Computed values

SbAs3Te6 (Cm); HSE06; theoretical least direct gap: 0.74 eV
kalistrontite (K2SrS2O8); HSE06; theoretical least direct gap: 7.92 eV
ZnLi2GeO4 (Pc, #7); HSE06; theoretical least direct gap: 5.09 eV; theoretical band gap with spin-orbit coupling: 5.09 eV
Zn3N2 (Ia-3, #206); r²SCANh; theoretical least direct gap: 0.77 eV; density: 6.53 g/cm³; energy above competing phases: -39 meV/atom [measured: density = 6.22 g/cm³ (cubic D5_3 type); Zn3N2 (cubic anti-bixbyite, Ia-3): band gap = 1.2 eV (film, optical transmittance and reflectance)]
LiCrC2O6 (R-3, #148); HSE06; theoretical least direct gap: 4.93 eV
Ta2Sr2O7 (P2_1/c, #14); HSE06; theoretical least direct gap: 4.53 eV [measured: Ta2Sr2O7 (Cmcm): band gap = 4.6 eV (powder)]
NaY(PO4)F (C2/m); HSE06; theoretical least direct gap: 7.59 eV
NiTeO3 (Pnma); r²SCAN+U+rVV10; theoretical least direct gap: 2.92 eV
BeCd4Te5 (I-4, #82); HSE06; theoretical least direct gap: 1.98 eV
Al2CoO4 spinel; HSE06; theoretical least direct gap: 5.20 eV; density: 4.43 g/cm³; energy above competing phases: -61 meV/atom [measured: density = 4370 kg/m³ (291 K); Al2CoO4 (Fd-3m): band gap = 3.9 eV (powder, nanostructure, diffuse reflectance)]
brownmillerite In2Sr2O5; HSE06; theoretical least direct gap: 2.36 eV; density: 5.75 g/cm³; energy above competing phases: 28 meV/atom
Al2MgGeN4 (Pmn2_1, #31); HSE06; theoretical least direct gap: 4.85 eV; theoretical band gap with spin-orbit coupling: 4.85 eV